Calculated properties

DFT (r2SCAN) gives rhombohedral ScAl3O6 (space group R3, No. 146) an electron band mass of 2.65 m₀. DFT (PBEsol) gives pyrite IrTe2 a density of states N(E) averaged over approximately EF ± 0.4 eV of 0.656 states/eV per atom. PET-OMat-S (machine-learned potential) predicts that SnSiC2 (space group P63mc) (+1.5% shear strain between [1-100] and [0001]) has a strain energy of 0.823 meV per atom and a shearing stress of 1.346 GPa. DFT (PBE) predicts that rhombohedral Pb2SSe (space group R-3m, No. 166) has a volume per atom of 29 Å^3/atom. PBE+D3(BJ) gives SnSiGe8C2 (space group Cm) (-0.8% biaxial strain in the (010) plane) a density of states N(E) averaged over approximately EF ± 0.4 eV of 0.097 states/eV per atom. DFT (PBEsol) gives 4H-Ge (space group P63/mmc) (+3% biaxial strain in the (0001) plane) a strain energy of 16.68 meV per atom and a mean biaxial stress (tension positive) of 4.041 GPa. DFT (PBE) gives monoclinic LaLuO3 (space group C2/m, No. 12) (+1.5% [010] uniaxial strain) an electron band mass of 1.34 m₀. PET-OMat-S (machine-learned potential) predicts that cubic Li4CoF7 (space group F-43m, No. 216) (remark: without LO-TO splitting) has a highest-frequency Γ mode without LO–TO splitting of 679 cm⁻¹. PET-OMAD-S (machine-learned potential) gives hexagonal LiH (space group P6_3/mmc, No. 194) a B0 of 29 GPa. In the lab, LiH (Fm-3m) shows a bulk modulus of 33.6 GPa (polycrystal, 298 K, isothermal, 7Li isotope, Murnaghan fit, static compression). PBE+U predicts that BaCrSiO5 (space group C2/c) has a lattice constant a of 6.892 Å, a unit-cell edge length b of 9.190 Å, a unit-cell parameter c of 7.165 Å and an angle β between the conventional lattice vectors a and c of 113.5 degrees. DFT (PBEsol) gives cubic FeCoMn2 (space group Fm-3m, No. 225) a net spin moment of 1.7 μB/atom. PET-MAD-S 1.6 (machine-learned potential) predicts that orthorhombic Ga2TeSe (space group Pbcm, No. 57) has a volume per atom of 27 Å^3/atom. DFT (r2SCAN) gives cubic Ta3Al (space group Pm-3n, No. 223) a density of states N(E) averaged over approximately EF ± 0.2 eV of 1.333 states/eV per atom, a c11 of 295.1 GPa, a c12 of 130.8 GPa and a c44 of -1554 GPa. DFT (r2SCAN) gives chalcopyrite ZnGeAs2 ((001) in-plane biaxial strain of +3%) a strain component in the direction normal to (001) of -2.863 %. WC predicts that rhombohedral Zn5SSe4 (space group R3m, No. 160) has an electron band mass of 0.11 m₀. WC gives orthorhombic NbCrN2 (space group Pmm2, No. 25) (+2.4% [001] uniaxial strain) a volume per atom of 9 Å^3/atom. rev-vdW-DF2 predicts that trigonal Ga2BN2Sb (space group P3m1, No. 156) has a formation energy per atom of -0.1 eV atom⁻¹. GFN1-xTB (tight binding) gives a sheet of WMoS2Se2 (uniaxial strain of +3.2% parallel to the shortest primitive vector) a softest optical mode frequency at q = 0 (negative if unstable) of 93.81 cm⁻¹. GFN1-xTB (tight binding) predicts that hexagonal B2NP (space group P-6m2, No. 187) (remark: doubtful: it relaxed to a cell whose proportions differ from the given one's by over 8%) has a hole effective mass (harmonic mean over directions) of 0.207 m₀. MACE-MPA-0 (machine-learned potential) gives tetragonal K2Ca2AsBi (space group P4mm, No. 99) (same cell size and shape as K2Ca2AsSb) a B0 of 27 GPa. DFT (PBEsol) predicts that ScCrGe2 (space group Cmcm) has a density of states N(E) averaged over approximately EF ± 0.2 eV of 0.784 states/eV per atom, a spin polarization near the Fermi level of -6.82 % and a maximum atom-resolved spin moment of 1.533 μB. DFT (PBE) gives orthorhombic Al2SeS (space group Pmn2_1, No. 31) (uniaxially strained by +1.6% along [100], zero transverse strain) a theoretical band gap of 1.7 eV. rSCAN gives rhombohedral ScAlN2 (space group R-3m, No. 166) a theoretical lowest direct bandgap of 3.045 eV. DFT (r2SCAN) predicts that B1 PbSe ((001) in-plane biaxial strain of -0.8%) has a theoretical band gap of 0.6 eV. Experiment gives unstrained PbSe (Fm-3m) a band gap of 0.26 eV (295 K, optical absorption edge).